Simulation summary

## Yb$_{3}$AgHg$_{2}$Ge$_{3}$ (Amm2, orthorhombic)
PBEsol results
longitudinal acoustic velocity (polycrystalline average): 3.391 km/s
polycrystalline transverse sound velocity: 1.911 km/s
Debye temperature from elastic wave velocities: 229.6 K

## PdGeS2Se (C2/m)
vdW-DF2 results
theoretical max. energy gap near E$_{F}$: 1.052 eV
theoretical electronic gap between occupied and empty levels: 1.052 eV

## (11-20)-oriented Ga$_{4}$BAs$_{3}$Sb$_{2}$ surface (R3m, rhombohedral), 6.0 Å film
PBEsol results
electron affinity χ: 4.8 eV

## SrNiGa3 (I4mm), (100) surface, 6.4 Å film
PBEsol results
theoretical VBM–CBM gap: 0.0 eV

## (101)-oriented Ba$_{2}$Sr$_{2}$Zn surface (I4/mmm, tetragonal), 12.1 Å film
HSE06 results
density of states within about 0.2 eV of the Fermi energy: 1.212 states/eV per atom

## Sr4Te3 (C2/m)
r2SCAN results
atomic volume: 41 Å³/atom

## LaZr$_{15}$Si$_{8}$ (Imm2, orthorhombic)
rev-vdW-DF2 results
density of states within about 0.4 eV of the Fermi energy: 0.681 states/eV per atom

## germanium disulphide (P4$_{2}$/nmc, tetragonal), silicon incorporated on the germanium sublattice (Si$_{Ge}$), 1 in 8
TASK results
theoretical max. energy gap near E$_{F}$: 2.163 eV
theoretical electronic gap between occupied and empty levels: 2.163 eV
measured: undoped GeS2 (amorphous, glass): optical gap = 3.2 eV (approximate)

## TaSn$_{3}$S$_{8}$ (P-3m1, trigonal), selenium incorporated on the sulfur sublattice (Se$_{S}$) (site 4 of 4), 1 in 24
PET-MAD-S 1.6 (machine-learned potential) results
remark: doubtful: it includes the strain energy of another functional's geometry
substitutional energy: 0.2 eV

## BaPbO2 (Pmc21)
vdW-DF-C09 results
remark: doubtful
CBM effective mass: 0.57 m_e

## BaMgS$_{2}$O$_{8}$ (R-3, rhombohedral), neutral barium vacancy (V$_{Ba}$), 48-atom cell
r2SCAN results
average outward movement of the atoms coordinating the defect site: 0.061 Å
maximum atomic displacement in the host lattice: 0.072 Å

## cubic strontium titanium trioxide, nickel incorporated on the titanium sublattice (Ni$_{Ti}$), 25% Ni
evGW0@PBEsol results
theoretical max. energy gap near E$_{F}$: 2.252 eV
theoretical electronic gap between occupied and empty levels: 2.252 eV
measured: undoped SrTiO3 (Pm-3m): band gap = 3.2 eV (powder, photoelectrochemical photocurrent spectrum)

## (110)-oriented L10 PtHg surface, 4.2 Å film
HSE06 results
theoretical VBM–CBM gap: 0.0 eV

## HfZr$_{4}$Zn$_{3}$ (P4/mmm, tetragonal), titanium incorporated on the zirconium sublattice (Ti$_{Zr}$) (next to 4 Hf, 4 Zn and 4 Zr), 1 in 16
N12 results
remark: doubtful: it includes the strain energy of another functional's geometry
substitutional energy: 0.2 eV

## (10-11)-oriented Ti$_{7}$Cr$_{6}$ surface (R-3m, rhombohedral), 12.3 Å film
HSE06 results
density of states within about 0.2 eV of the Fermi energy: 0.715 states/eV per atom

## V$_{2}$Ru$_{3}$Ir$_{3}$ (P-6m2, hexagonal), gold incorporated on the iridium sublattice (Au$_{Ir}$), 1 in 9
optB88-vdW results
density of states within about 0.4 eV of the Fermi energy: 0.987 states/eV per atom

## MoWNi$_{6}$Ga$_{4}$ (I4/mmm, tetragonal)
MACE-MPA-0 (machine-learned potential) results
polycrystalline transverse sound velocity: 2.481 km/s
Debye temperature from elastic wave velocities: 357.1 K

## (001)-oriented Ca$_{4}$O$_{3}$F$_{2}$ surface (C2/m, monoclinic), 14.3 Å film
r²SCAN+D4 results
electron affinity χ: 0.8 eV

## LaFe$_{2}$Si (R3m, rhombohedral)
LDA results
density of states within about 0.2 eV of the Fermi energy: 0.959 states/eV per atom
average v$_{F}$: 2.324 10⁵ m/s
degree of spin polarisation around E$_{F}$: 13.27 %
largest on-site spin moment: 1.271 μ_B

## (11-20)-oriented Hf$_{2}$Ti$_{2}$C$_{3}$N surface (R-3m, rhombohedral), 4.7 Å film
r2SCAN results
work function φ: 3.7 eV

## (010)-oriented AgGa$_{2}$Al$_{3}$ surface (C2/m, monoclinic), 4.3 Å film
PBEsol results
remark: doubtful
density of states within about 0.2 eV of the Fermi energy: 0.444 states/eV per atom

## CdTe (Pnma), (100) surface, 14.1 Å film
PBEsol+D3(BJ) results
E$_{vac}$ − E$_{VBM}$: 5.7 eV
measured: CdTe (phase not stated): ionisation energy = 5.78 eV (p-type, quoted as hole affinity)

## ordered RuGe$_{0.25}$Si$_{0.75}$ (P4/mmm, tetragonal)
PBEsol results
theoretical VBM–CBM gap: 0.0 eV

## TiW4 (I4/m), (101) surface, 8.6 Å film
mBEEF results
remark: doubtful: it includes the strain energy of another functional's geometry
surface energy σ: 3.5 J/m^2

## (010)-oriented NaO$_{2}$Br surface (P2$_{1}$/c, monoclinic), 11.3 Å film
r2SCAN results
theoretical VBM–CBM gap: 2.4 eV

## Sc$_{2}$HfPd$_{3}$Ge$_{3}$ (Amm2, orthorhombic)
PBEsol results
atomic volume: 17 Å³/atom

## rock-salt titanium(IV) carbide (Fm-3m, cubic), silver incorporated on the titanium sublattice (Ag$_{Ti}$), 1 in 16
MVS results
density of states within about 0.4 eV of the Fermi energy: 0.181 states/eV per atom

## HfNb2TiO8 (Imm2), (100) surface, 10.1 Å film
SCAN+rVV10 results
remark: doubtful: a label or description may not fit the structure that was computed
work function φ: 4.0 eV

## Ba$_{2}$Cu$_{2}$Cd$_{2}$S$_{5}$ (C2/m, monoclinic)
Hartree-Fock results
theoretical max. energy gap near E$_{F}$: 8.776 eV
theoretical electronic gap between occupied and empty levels: 8.776 eV
measured: band gap = 2.21 eV (UV-vis diffuse reflectance)

## BaGaAlS$_{4}$ (P4/nbm, tetragonal), neutral interstitial gallium (Ga$_{i}$), 28-atom cell
DD-RSH-CAM results
theoretical max. energy gap near E$_{F}$: 2.816 eV
theoretical electronic gap between occupied and empty levels: 1.119 eV
net magnetic moment of the simulation cell (spin only): 1 μ_B
largest on-site spin moment: 0.434 μ_B

## Mo3VS7Te (Pm)
optB88-vdW results
density of states within about 0.4 eV of the Fermi energy: 0.385 states/eV per atom

## (110)-oriented rubidium aluminate surface (I-42d, tetragonal), 15.8 Å film
SevenNet-l3i5 (machine-learned potential) results
surface energy σ: 1.1 J/m^2